Calculated properties

Q: What does PBEsol give for Li<sub>4</sub>CaPbP<sub>2</sub>H<sub>2</sub> [C2/m] ((2,2) superlattice)?
A: The cell volume per atom is 15.1 Å³ per atom.

Task: estimate the HSE06 result for triclinic BaSr2TeSeS [P1] (periodic 1/1 multilayer) (remark: doubtful).
Answer: effective mass of electrons 0.39 mₑ

Task: estimate the r2SCAN result for Ba2H2O2BrCl [P3m1] (2 + 2 superlattice) (remark: doubtful).
Answer: hole conductivity effective mass (directional harmonic mean) 5.267 mₑ

Q: What does rev-vdW-DF2 give for ZrSnS<sub>4</sub> [C2/m]?
A: The cell volume per atom is 22.9 Å³ per atom.

Q: What does r2SCAN give for MnP-type ZrTe?
A: The unit cell dimension a is 7.434 Å, the unit-cell edge length b is 3.811 Å, the c-axis lattice parameter is 6.999 Å, the crystallographic density D<sub>x</sub> is 7.330 g/cm^3, the avg. NN distance r<sub>NN</sub> is 2.885 Å and the mean bond length at the Te site for 6-fold coordination is 2.979 Å.
Experiment gives it a = 7.391, b = 3.772, c = 6.943 Å (293 K, diffraction, on the paper's own axes).

Task: estimate the HSE06 result for BaAg<sub>2</sub>SbAs [I4mm] ((1,1) superlattice).
Answer: density of states N(E) averaged over approximately E<sub>F</sub> ± 0.4 eV 0.274 states/eV per atom

Task: estimate the PBEsol result for Hf<sub>2</sub>RuRh [P4/mmm] ((1,1) superlattice).
Answer: crystallographic density D<sub>x</sub> 13.90 g/cm^3, avg. NN distance r<sub>NN</sub> 2.791 Å, unit cell dimension a 3.241 Å, c-axis lattice parameter 6.379 Å, mean bond length at the Rh site for 8-fold coordination 2.795 Å and mean bond length at the Ru site for 8-fold coordination 2.789 Å

Q: What does LDA give for Rh<sub>2</sub>PtTi<sub>4</sub> [R-3m]?
A: The density of states N(E) averaged over approximately E<sub>F</sub> ± 0.4 eV is 1.196 states/eV per atom.